BiCuGeMnO6 (Pnma) was studied in r2SCAN+U, where its largest local moment equals 3.31 Bohr magnetons, its volume magnetization μ_0M equals 0.00 T and its energy by which FM order is favored over the best competing order equals -19 meV per magnetic atom.
Within HSE06, CrMoO3 (R-3) is found to have a largest local moment of 2.39 Bohr magnetons and a volume magnetization μ_0M of 0.00 T.
Within r2SCAN+U, O18Sr6Tc2Ti3Zr (P21/c) is found to have a largest local moment of 1.56 Bohr magnetons, a volume magnetization μ_0M of 0.00 T and an energy by which FM order is favored over the best competing order of -62 meV per magnetic atom.
Within r²SCAN, Cu3SiO5 (C2) is found to have a largest local moment of 0.61 Bohr magnetons, a volume magnetization μ_0M of 0.00 T and an energy by which FM order is favored over the best competing order of -56 meV per magnetic atom.
Within r2SCAN+rVV10, Pt2Se6SnV (Pm) (remark: the magnetic order is undecided) is found to have a largest local moment of 1.75 Bohr magnetons, a volume magnetization μ_0M of 0.00 T, a magnitude of the spin polarization at the Fermi level of 0.00 % and an energy by which FM order is favored over the best competing order of -1 meV per magnetic atom.
FePZr (Pnma) was studied in r²SCAN, where its largest local moment equals 2.31 Bohr magnetons, its volume magnetization μ_0M equals 0.00 T, its magnitude of the spin polarization at the Fermi level equals 0.00 % and its energy by which FM order is favored over the best competing order equals -74 meV per magnetic atom.
AlGaMnTe4 (Pmn21) was studied in r2SCAN+rVV10, where its largest local moment equals 4.31 Bohr magnetons, its volume magnetization μ_0M equals 0.00 T and its energy by which FM order is favored over the best competing order equals -77 meV per magnetic atom.
MnZr3N5 (P4/m) was studied in r²SCAN, where its largest local moment equals 3.21 Bohr magnetons, its volume magnetization μ_0M equals 0.00 T and its energy by which FM order is favored over the best competing order equals -16 meV per magnetic atom.
SrTi3Ag5 (I4/mmm) was studied in r²SCAN (remark: the magnetic order is undecided), where its largest local moment equals 0.44 Bohr magnetons, its volume magnetization μ_0M equals 0.00 T, its magnitude of the spin polarization at the Fermi level equals 0.00 % and its energy by which FM order is favored over the best competing order equals -1 meV per magnetic atom.
Within r²SCAN, O12Ru4Sr (Im-3) (remark: the magnetic order is undecided) is found to have a largest local moment of 0.95 Bohr magnetons, a volume magnetization μ_0M of 0.23 T, a magnitude of the spin polarization at the Fermi level of 98 % and an energy by which FM order is favored over the best competing order of -64 meV per magnetic atom.
Within r²SCAN, BaHf5Sn3 (C2/m) is found to have a largest local moment of 0.40 Bohr magnetons, a volume magnetization μ_0M of 0.00 T, a magnitude of the spin polarization at the Fermi level of 0.00 % and an energy by which FM order is favored over the best competing order of -14 meV per magnetic atom.
Within r2SCAN+U, Cl6NiV2 (C2/m) is found to have a largest local moment of 2.48 Bohr magnetons, a volume magnetization μ_0M of 0.00 T and an energy by which FM order is favored over the best competing order of -23 meV per magnetic atom.
La2O5Tc (P21/c) was studied in HSE06, where its largest local moment equals 1.60 Bohr magnetons, its volume magnetization μ_0M equals 0.00 T and its energy by which FM order is favored over the best competing order equals -103 meV per magnetic atom.
Within r²SCAN, MgNSc (R-3m) (remark: the magnetic order is undecided) is found to have a largest local moment of 0.34 Bohr magnetons, a volume magnetization μ_0M of 0.00 T, a magnitude of the spin polarization at the Fermi level of 0.00 % and an energy by which FM order is favored over the best competing order of -1 meV per magnetic atom.
Within r2SCAN+rVV10, HfNi2S6Zr (R-3m) is found to have a largest local moment of 0.79 Bohr magnetons, a volume magnetization μ_0M of 0.00 T, a magnitude of the spin polarization at the Fermi level of 0.00 % and an energy by which FM order is favored over the best competing order of -6 meV per magnetic atom.
Within r2SCAN+U, IrNi2O5 (Cc) is found to have a largest local moment of 1.56 Bohr magnetons and a volume magnetization μ_0M of 0.14 T.
Co11O9(TeO3)2 (P-1) was studied in r2SCAN+U+rVV10, where its largest local moment equals 2.58 Bohr magnetons, its volume magnetization μ_0M equals 0.00 T and its energy by which FM order is favored over the best competing order equals -52.4 meV per magnetic atom.
zinc-blende cobalt mononitride was studied in r²SCAN, where its largest local moment equals 1.12 Bohr magnetons, its volume magnetization μ_0M equals 0.00 T, its magnitude of the spin polarization at the Fermi level equals 0.00 % and its energy by which FM order is favored over the best competing order equals -37.1 meV per magnetic atom.
Within r²SCAN, CoRhScSn (F-43m) is found to have a largest local moment of 1.53 Bohr magnetons, a volume magnetization μ_0M of 0.00 T, a magnitude of the spin polarization at the Fermi level of 0.00 % and an energy by which FM order is favored over the best competing order of -37 meV per magnetic atom.
K2NiP (Cmcm) was studied in r²SCAN (remark: the magnetic order is undecided), where its largest local moment equals 0.75 Bohr magnetons and its magnitude of the spin polarization at the Fermi level equals 100 %.
O10SiV4 (P42/m) was studied in r2SCAN+U, where its largest local moment equals 0.77 Bohr magnetons, its volume magnetization μ_0M equals 0.00 T and its energy by which FM order is favored over the best competing order equals -10 meV per magnetic atom.
Within r²SCAN, SrCa2BiN3 (Cmm2) (remark: the magnetic order is undecided) is found to have a largest local moment of 0.15 Bohr magnetons, a volume magnetization μ_0M of 0.01 T and a magnitude of the spin polarization at the Fermi level of 17 %.
Within r²SCAN, Mn2As (dimanganese arsenide) (P4/nmm) (remark: the magnetic order is undecided) is found to have a largest local moment of 3.99 Bohr magnetons, a volume magnetization μ_0M of 0.00 T, a magnitude of the spin polarization at the Fermi level of 0.00 % and an energy by which FM order is favored over the best competing order of -121 meV per magnetic atom. As measured, Mn2As (P4/nmm) has an ordered moment of 3.5 μB (for Mn, neutron powder diffraction).
Within r²SCAN, Y5C (P63/mmc) (remark: the magnetic order is undecided) is found to have a largest local moment of 0.45 Bohr magnetons, a volume magnetization μ_0M of 0.03 T and a magnitude of the spin polarization at the Fermi level of 29 %.